r²SCAN gives orthorhombic Ge₂ZrTiO₆ (space group Pmm2, orthorhombic) (remark: doubtful: it includes the strain energy of another functional's geometry) a ΔEf of -2.4 eV atom⁻¹.

PET-OMat-S+D3(BJ) (machine-learned potential) predicts that marcasite-type RuSb2 (space group Pnnm) has an atomic volume of 21 Å³/atom. When it is measured, the volume is 21.05 Å³/atom (diffraction).

PET-OMat-S (machine-learned potential) predicts that monoclinic InLiO (space group C2/m, monoclinic) (at 2 GPa) has an atomic volume of 16 Å³/atom.

GGA-PBE gives a 2D form of Ga₆Se₅S (remark: doubtful) an electron affinity of 3.8 eV.

r²SCAN+D3(BJ) gives tetragonal SnF₄ (space group I4/mmm, tetragonal) (+1.6% biaxial strain in the (001) plane, other dimensions held) (remark: doubtful) a minimum first-shell coordination distance d_min of F of 1.895 Å.

SCAN gives SnSi3 (space group R3m) a calculated lowest direct band-gap energy E_dir of 0.711 eV.

GGA-PBE predicts that Ca3FeAl2Si3 (space group P63/mmc) has an atomic volume of 22 Å³/atom.

optB86b-vdW gives rhombohedral In₄C₂Ge (space group R3m, rhombohedral) a near-Fermi-level density of states (DOS, window half-width ≈ 0.2 eV) of 0.316 states/eV per atom.

PET-MAD-S 1.6 (machine-learned potential) predicts that cubic Sc₂AgAl (space group F4̄3m, cubic) (remark: without LO-TO splitting) has a highest optical phonon frequency at Γ of 259 cm-1.

SCAN gives HfTa3O8 (space group Immm) (at 3 GPa) an atomic volume of 12 Å³/atom.

PBE+D3 gives orthorhombic SnGe₂SiO₈ (space group Immm, orthorhombic) (+1.5% uniaxial strain along [001]) a calculated band-gap energy of 1.7 eV.

MACE-MPA-0 (machine-learned potential) predicts that tetragonal SiHfCN (space group P4/mmm, tetragonal) has a ΔEf of -0.4 eV atom⁻¹.

PET-OMat-S (machine-learned potential) gives HfCoNiSi2 (space group I-4m2) (+0.75% biaxial strain in the (100) plane) a strain energy of 1.208 meV atom⁻¹ and a mean biaxial stress (tension positive) of 1.935 GPa.

optB88-vdW gives orthorhombic Ni₃Cu₃Sn₂ (space group Pmm2, orthorhombic) an atomic volume of 14 Å³/atom.

PET-OMAD-S (machine-learned potential) predicts that trigonal Hg₃SeTe₂ (space group P3m1, trigonal) (on the lattice of Cd3SeTe2) has a c44 of 9.67 GPa, a Poisson's ratio (Hill) of 0.386, a polycrystalline longitudinal sound velocity of 2.761 km/s, a polycrystalline transverse sound velocity of 1.188 km/s and an elastic-constant Debye temperature TD of 125.7 K.

vdW-DF2 predicts that RuNb3O8 (space group R-3) has a calculated band-gap energy of 0.0 eV.

PBE+rVV10L predicts that monoclinic VPtS₄ (space group P2/m, monoclinic) has a net spin moment of 0.2 Bohr magnetons per atom.

GGA-PBE predicts that tetragonal YNbO₄ (space group I4₁md, tetragonal) has an atomic volume of 13 Å³/atom. Measurements on YNbO4 (C2/c) find a volume of 12.22 Å³/atom (diffraction).

LDA gives GeSi9 (space group R3m) (+3% biaxial strain in the (0001) plane, other dimensions held) an avg. NN distance rNN of 2.373 Å, a minimum first-shell coordination distance d_min of Si of 2.359 Å and a longest Si–X distance (X = first-shell neighbor) of 2.418 Å.

rVV10 gives monoclinic Sn₅Cd₃O₈ (space group Cm, monoclinic) (-1.2% biaxial strain in the (001) plane) a strain energy of 0.628 meV atom⁻¹ and a mean biaxial stress (tension positive) of -0.450 GPa.

GGA-PBEsol predicts that trigonal Sn₄Ge₂SeTe₅ (space group P3m1, trigonal) (+3% biaxial strain in the (0001) plane) has an atomic volume of 29 Å³/atom.

SevenNet-0 (machine-learned potential) predicts that orthorhombic Nb₄CN₃ (space group Cmmm, orthorhombic) has an atomic volume of 11 Å³/atom.

SevenNet-0 (machine-learned potential) predicts that rhombohedral HfTaC (space group R3m, rhombohedral) has a K0 of 207 GPa.

LDA (VWN) predicts that monoclinic TaNb₅Sb₆ (space group Cm, monoclinic) has a calculated band-gap energy of 0.0 eV.

PBE+D3(BJ) gives tetragonal Be₃HgO₄ (space group I4̄2m, tetragonal) (remark: doubtful) an orientationally averaged effective hole mass (harmonic average) of 1.940 m₀.

GGA-PBEsol gives rhombohedral Y₂AlInN₄ (space group R3m, rhombohedral) an elastic-constant Debye temperature TD of 554.5 K.

PBE+D3(BJ) gives rhombohedral MoS₂ (-0.75% biaxial strain in the (0001) plane) a lowest optical phonon frequency at Γ (imaginary shown as negative) of 288.1 cm-1.

GGA-PBE predicts that orthorhombic ZrNb₇N₈ (space group Pmmm, orthorhombic) has a calculated band-gap energy of 0.0 eV.

GLLB-SC predicts that W3MoS4Se4 (space group P3m1) (-3% biaxial strain in the (0001) plane, other dimensions held) has an electron band mass of 0.44 m₀.

PET-MAD-S 1.6 (machine-learned potential) predicts that CsCl-type MgPd (space group Pm3̄m, cubic) (remark: without LO-TO splitting) has a highest optical phonon frequency at Γ of 240 cm-1.

SevenNet-0 (machine-learned potential) predicts that orthorhombic Ba₄HfZrTi₂O₁₂ (space group Amm2, orthorhombic) has an atomic volume of 14 Å³/atom.

PBE+D3(BJ) gives trigonal SnO₂ (space group P3₂21, trigonal) a calculated lowest direct band-gap energy E_dir of 1.412 eV. As measured, SnO2 (rutile, P42/mnm) has a band gap of 3.5 eV.